DFT results

Compound	Space group	Case	Functional	Remark	Result	observed
hexagonal cadmium selenide	-	(10-10) plane strained biaxially by +2%	LDA	-	volume 28.0 Å³/atom	unstrained CdSe (P63mc): volume = 28.05 Å³/atom (diffraction)
orthorhombic Ca2ZnNi2	Immm	-	PBEsol	-	elastic Debye temperature 324.1 K	-
monoclinic K2SnHfSe4	P2/m	-	SOGGA	-	formation energy -1.08 eV/atom	-
orthorhombic Sn3Si2C3	Fmm2	in the Ge3Si2C3 lattice	PET-MAD-S 1.6 (machine-learned potential)	without LO-TO splitting	highest zone-center phonon 927 cm-1	-